Calculated properties

Cs3CdCl5 (I4/mcm) by HSE06 => theoretical largest energy gap near the Fermi level 4.939 eV, theoretical HOMO-LUMO gap 4.939 eV
triclinic CuWO4 (P-1), Cu-site Sc (ScCu), 1 out of 4 by r2SCAN0 (remark: not the ground state; doubtful) => theoretical largest energy gap near the Fermi level 2.037 eV, theoretical HOMO-LUMO gap 2.037 eV [expt.: undoped CuWO4 (triclinic, wolframite-related, P-1): band gap = 2.3 eV (300 K, optical absorption)]
AlSeO4F (P-1), neutral O interstitial, 28-atom cell by HSE06 => theoretical largest energy gap near the Fermi level 4.945 eV, theoretical HOMO-LUMO gap 4.945 eV
tetragonal SiS2, Si-site Bi (BiSi), 1 out of 16 by r2SCAN => theoretical largest energy gap near the Fermi level 1.813 eV, theoretical HOMO-LUMO gap 0.315 eV
Na4BaAs2 (R-3m) by DD-PBE0 => theoretical largest energy gap near the Fermi level 1.210 eV, theoretical HOMO-LUMO gap 1.210 eV
MoReS4 (Pm), Br substituting for S (site 6 of 8), 1 in 16 by rev-vdW-DF2 => theoretical largest energy gap near the Fermi level 0.420 eV, theoretical HOMO-LUMO gap 0.000 eV
Ag2Ga2Se3Po (C2) by B1WC => theoretical largest energy gap near the Fermi level 0.894 eV, theoretical HOMO-LUMO gap 0.894 eV
Sr2OBr2 (Ibam), O-site N (NO), 1 out of 6 by HSE06 (remark: doubtful) => theoretical largest energy gap near the Fermi level 2.284 eV
InAl3AsSb3 (Amm2), Al-site Ga (GaAl) (next to 1 As and 3 Sb), 1 out of 12 by rev-vdW-DF2 => theoretical largest energy gap near the Fermi level 0.286 eV, theoretical HOMO-LUMO gap 0.286 eV
Mg3Ga2GeO8 (Cm) by DSH => theoretical largest energy gap near the Fermi level 5.646 eV, theoretical HOMO-LUMO gap 5.646 eV
IrBiS (Pca2_1) by PBEsol => theoretical largest energy gap near the Fermi level 0.535 eV, theoretical HOMO-LUMO gap 0.535 eV
GaAl6As7 (I-4m2), neutral As vacancy (VAs) (site 2 of 4), 28-atom simulation cell by PBEsol => theoretical largest energy gap near the Fermi level 0.534 eV, theoretical HOMO-LUMO gap 0.000 eV
Mg2AgGaTe4 (I-42m), Al substituting for Ga, 1 in 4 by ωB97X => theoretical largest energy gap near the Fermi level 6.532 eV, theoretical HOMO-LUMO gap 6.532 eV
scheelite-type CaWO4, W-site Sb (SbW), doped with 12.5% antimony by HSE06 => theoretical largest energy gap near the Fermi level 5.170 eV, theoretical HOMO-LUMO gap 0.000 eV, total magnetization of the cell 1 μ_B, largest atomic spin magnetic moment 0.115 μ_B
ilmenite-type NiTiO3 by LDA (remark: not the ground state) => theoretical largest energy gap near the Fermi level 0.600 eV, theoretical HOMO-LUMO gap 0.600 eV
CaV2O5 (Pmmn) by r2SCAN => theoretical largest energy gap near the Fermi level 2.020 eV, theoretical HOMO-LUMO gap 1.160 eV
Li2B2S5 (Cmcm) by TASK => theoretical largest energy gap near the Fermi level 3.332 eV, theoretical HOMO-LUMO gap 3.332 eV
FrRb3Te2 (P-4m2) by HSE06 => theoretical largest energy gap near the Fermi level 2.353 eV, theoretical HOMO-LUMO gap 2.353 eV
Mo4S4SeTe3 (Cm), neutral antisite Te on the S sublattice (TeS) (site 2 of 4), 24-atom simulation cell by PBE0@PBE => theoretical largest energy gap near the Fermi level 1.742 eV, theoretical HOMO-LUMO gap 1.742 eV
CrPSe4 (P-1), neutral interstitial Li atom (Li_i), 36-atom simulation cell by HSE06 => theoretical largest energy gap near the Fermi level 0.870 eV, theoretical HOMO-LUMO gap 0.466 eV, total magnetization of the cell 19 μ_B, largest atomic spin magnetic moment 3.558 μ_B
AgNCO (P21/m), Ge substituting for Ag, 1 in 8 by HSE06 => theoretical largest energy gap near the Fermi level 1.305 eV, theoretical HOMO-LUMO gap 1.053 eV, total magnetization of the cell 1 μ_B, largest atomic spin magnetic moment 0.259 μ_B
Ag3PSe4 (Pmn21), Cu substituting for P, 1 in 4 by rev-vdW-DF2 => theoretical largest energy gap near the Fermi level 0.398 eV, theoretical HOMO-LUMO gap 0.000 eV
PtZnSr3O6 (R-3c), boron incorporated on the zinc sublattice, 1 of 4 replaced by HSE06 => theoretical largest energy gap near the Fermi level 2.309 eV, theoretical HOMO-LUMO gap 0.200 eV, total magnetization of the cell 1 μ_B, largest atomic spin magnetic moment 0.277 μ_B
LiSr2CuO4 (P4/mmm), Li-site K (KLi), 1 out of 4 by mBJ => theoretical largest energy gap near the Fermi level 1.785 eV, theoretical HOMO-LUMO gap 1.439 eV
Cd2ZnWO6 (P21/c), Sb substituting for Zn, 1 in 4 by SG4 => theoretical largest energy gap near the Fermi level 0.602 eV, theoretical HOMO-LUMO gap 0.000 eV
MgCd2HgS4 (P3m1) by HSE06 => theoretical largest energy gap near the Fermi level 1.758 eV, theoretical HOMO-LUMO gap 1.758 eV
CuSiO3 (Pmma) by HSE06+D3(BJ) (remark: not the ground state; doubtful) => theoretical largest energy gap near the Fermi level 3.800 eV [expt.: CuSiO3 (dehydrated dioptase, R-3): band gap = 3.52 eV (powder, 300 K, UV-VIS reflectance)]
Sc2InAl3N6 (P-3m1), neutral native N interstitial (N_i), 48-atom simulation cell by B1WC => theoretical largest energy gap near the Fermi level 1.305 eV, theoretical HOMO-LUMO gap 0.000 eV, total magnetization of the cell 1 μ_B, largest atomic spin magnetic moment 0.229 μ_B
Sn3O4 (P21/c), Ta substituting for Sn (3-fold site), 1 in 12 by r2SCAN+rVV10 => theoretical largest energy gap near the Fermi level 0.990 eV, theoretical HOMO-LUMO gap 0.819 eV [expt.: Sn3O4 (P21/c): band gap = 2.61 eV (nanostructure, diffuse reflectance)]
CaMgP2Se6, neutral antisite Mg on the P sublattice (MgP) in a sheet, 30-atom simulation cell by HSE06 => theoretical largest energy gap near the Fermi level 1.833 eV, largest atomic spin magnetic moment 0.368 μ_B
Sc7CoCl12 (R-3), neutral native Cl interstitial (Cl_i), 40-atom simulation cell by LC-ωPBE (remark: doubtful) => theoretical largest energy gap near the Fermi level 5.408 eV, theoretical HOMO-LUMO gap 5.408 eV
Ti2GeO6 (P4_2/mnm), Ti-site Hf (HfTi), 1 out of 8 by r2SCAN => theoretical largest energy gap near the Fermi level 1.857 eV, theoretical HOMO-LUMO gap 1.857 eV